DFT results

Formula & Symmetry & Functional & Remark & Formation energy [eV per atom] & lab value \\
\hline
bismuth selenide (Bi2Se3) & No. 166 & SCAN & doubtful: it includes the strain energy of another functional's geometry & 0.12 & formation enthalpy = -139.6 kJ/mol, or -0.2894 eV/atom (powder, 298 K, EMF of concentration cells) \\
inverse Heusler Mn2CoSi & - & RPA@PBEsol & doubtful: it includes the strain energy of another functional's geometry & -0.32 & - \\
Zn6NPBi2 & No. 225 & vdW-DF2 & - & 0.28 & - \\
Al4GeSb2Se & No. 121 & TPSS & doubtful: it includes the strain energy of another functional's geometry & -0.21 & - \\
ordered Mg0.25Cd0.75Te & No. 221 & DFT-HSE06 & - & -0.53 & - \\
Si3CO8 & No. 5 & DFT-PBEsol & - & -2.34 & - \\
yttrium ruthenium platinum silicide (Y2RuPt3Si4) & No. 115 & SevenNet-l3i5 (machine-learned potential) & - & -1.07 & - \\
Ag6GeSO8 & I41/amd & MACE-MPA-0 (machine-learned potential) & - & -0.88 & - \\